At the DFT (PBEsol) level, monoclinic TiAl<sub>5</sub> (space group C2/m, No. 12) (remark: without LO-TO splitting) shows a highest Γ-point phonon frequency of 341 1/cm.

According to GFN1-xTB (tight binding), tetragonal Ag<sub>2</sub>CdI<sub>4</sub> (space group I-42m, No. 121) ((100)-plane biaxial strain: -2.4%) (remark: without LO-TO splitting) has a highest Γ-point phonon frequency of 158 1/cm.

According to PET-OMat-S (machine-learned potential), TaCu2 (space group P63/mmc) (remark: without LO-TO splitting) has a highest Γ-point phonon frequency of 229 1/cm.

According to DFT-LDA, tetragonal ZnSnSb<sub>2</sub> (space group I-42d, No. 122) ((001)-plane biaxial strain: +1.2%) (remark: without LO-TO splitting) has a highest Γ-point phonon frequency of 207 1/cm.

According to HISS, YZnSi (space group I41md) (remark: without LO-TO splitting) has a highest Γ-point phonon frequency of 373 1/cm.

At the PET-OMat-S (machine-learned potential) level, WMn2Pt (space group P4/mmm) (+0.8% uniaxial strain along [110]) (remark: without LO-TO splitting) shows a highest Γ-point phonon frequency of 239 1/cm.

At the SevenNet-l3i5 (machine-learned potential) level, monoclinic Tl<sub>3</sub>TeBr (space group C2/m, No. 12) (remark: without LO-TO splitting) shows a highest Γ-point phonon frequency of 96 1/cm.

At the DFT (PBEsol) level, trigonal Mg<sub>5</sub>ZnTe<sub>6</sub> (space group P-31m, No. 162) (+2% axial strain along [0001] at fixed cross-section) (remark: without LO-TO splitting) shows a highest Γ-point phonon frequency of 276 1/cm.

According to HSE12s, tetragonal BiAg<sub>2</sub>GaS<sub>4</sub> (space group I-4, No. 82) (remark: without LO-TO splitting) has a highest Γ-point phonon frequency of 340 1/cm.

At the HSE06 hybrid DFT level, tetragonal W<sub>2</sub>Ge<sub>3</sub> (space group I4/mmm, No. 139) (remark: without LO-TO splitting) shows a highest Γ-point phonon frequency of 231 1/cm.

At the r2SCAN meta-GGA level, Sb4GaNAs4 (space group I-4) (remark: without LO-TO splitting) shows a highest Γ-point phonon frequency of 384 1/cm.

At the DFT (PBEsol) level, tetragonal Pd<sub>4</sub>PtAg<sub>4</sub> (space group I4/mmm, No. 139) (ε_[001] = +2%, uniaxial) (remark: without LO-TO splitting) shows a highest Γ-point phonon frequency of 186 1/cm.

According to DFT (PBEsol), Mg3BN3 (space group P4/mmm) (+3.6% shear strain between [110] and [001]) (remark: without LO-TO splitting) has a highest Γ-point phonon frequency of 1740 1/cm.

At the HSE06 hybrid DFT level, tetragonal La<sub>2</sub>NiP<sub>2</sub> (space group I4/mmm, No. 139) ((100)-plane biaxial strain: -1.5%) (remark: without LO-TO splitting) shows a highest Γ-point phonon frequency of 413 1/cm.

According to HSE06 hybrid DFT, tetragonal ZrTiPt (space group P4/nmm, No. 129) (remark: without LO-TO splitting) has a highest Γ-point phonon frequency of 300 1/cm.

According to HISS, hexagonal NiSn (space group P6<sub>3</sub>/mmc, No. 194) (remark: without LO-TO splitting) has a highest Γ-point phonon frequency of 273 1/cm.

At the rVV10 level, rhombohedral Ca<sub>2</sub>IrNi (space group R3m, No. 160) (remark: without LO-TO splitting) shows a highest Γ-point phonon frequency of 247 1/cm.

According to SevenNet-0 (machine-learned potential), orthorhombic Ag<sub>5</sub>Pt (space group Cmmm, No. 65) (remark: without LO-TO splitting) has a highest Γ-point phonon frequency of 159 1/cm.

According to PET-OMAD-S (machine-learned potential), orthorhombic CaLaNiCu (space group Amm2, No. 38) (remark: doubtful: it relaxed to a cell whose proportions differ from the given one's by over 8%; without LO-TO splitting) has a highest Γ-point phonon frequency of 204 1/cm.

According to DFT (PBEsol), InGaAl3Sb5 (space group Imm2) (remark: without LO-TO splitting) has a highest Γ-point phonon frequency of 326 1/cm.

According to DFT (PBEsol), trigonal CsYCdCl<sub>6</sub> (space group P312, No. 149) (in the unit cell of CsYCdBr<sub>6</sub>) (remark: without LO-TO splitting) has a highest Γ-point phonon frequency of 242 1/cm.

At the HSE06+D3 level, monoclinic TeBr<sub>3</sub> (space group Cm, No. 8) (0.5 GPa) (remark: without LO-TO splitting) shows a highest Γ-point phonon frequency of 238 1/cm.

According to DFT (PBEsol), Ga5P2As3 (space group C2) (on the lattice of In5P2As3) (remark: without LO-TO splitting) has a highest Γ-point phonon frequency of 263 1/cm.

According to MACE-MPA-0 (machine-learned potential), MnFeAl2 (space group P4/mmm) (+2% biaxial strain in the (100) plane, other dimensions held) (remark: without LO-TO splitting) has a highest Γ-point phonon frequency of 293 1/cm.

According to HSE06 hybrid DFT, tetragonal YRu<sub>2</sub>P<sub>2</sub> (space group I4/mmm, No. 139) (in the unit cell of ScRu<sub>2</sub>P<sub>2</sub>) (remark: without LO-TO splitting) has a highest Γ-point phonon frequency of 513 1/cm.

According to DFT (PBEsol), monoclinic Cs<sub>2</sub>SrPb<sub>2</sub>Se<sub>4</sub> (space group C2/m, No. 12) ((001) plane strained biaxially by -1.5%, remaining dimensions unchanged) (remark: without LO-TO splitting) has a highest Γ-point phonon frequency of 178 1/cm.

According to r2SCAN meta-GGA, cubic Na<sub>6</sub>OTe<sub>2</sub> (space group Fm-3m, No. 225) (remark: without LO-TO splitting) has a highest Γ-point phonon frequency of 436 1/cm.

According to GFN1-xTB (tight binding), trigonal Zr<sub>3</sub>S<sub>2</sub>Se<sub>4</sub> (space group P-3m1, No. 164) ((0001) plane strained biaxially by +2%, remaining dimensions unchanged) (remark: doubtful: it relaxed to a cell whose proportions differ from the given one's by over 8%; without LO-TO splitting) has a highest Γ-point phonon frequency of 259 1/cm.

According to HISS, hexagonal NiSnO<sub>2</sub> (space group P6<sub>3</sub>/mmc, No. 194) (remark: not the ground state; without LO-TO splitting) has a highest Γ-point phonon frequency of 735 1/cm.

At the DFT (PBEsol) level, CsPdBr3 (space group C2/m) (+4.5% biaxial strain in the (100) plane, other dimensions held) (remark: without LO-TO splitting) shows a highest Γ-point phonon frequency of 264 1/cm.

At the DFT (PBEsol) level, trigonal Ge<sub>3</sub>N<sub>4</sub> (space group P31c, No. 159) (ε_[11-20] = -1.2%, uniaxial) (remark: without LO-TO splitting) shows a highest Γ-point phonon frequency of 882 1/cm. In experiments on unstrained Ge3N4 (Fd-3m), the highest zone-centre phonon is 856 cm⁻¹ (powder, Raman spectroscopy).

At the WC level, trigonal Rb<sub>2</sub>AlF<sub>6</sub> (space group P-3m1, No. 164) (in the unit cell of K<sub>2</sub>AlF<sub>6</sub>) (remark: without LO-TO splitting) shows a highest Γ-point phonon frequency of 589 1/cm.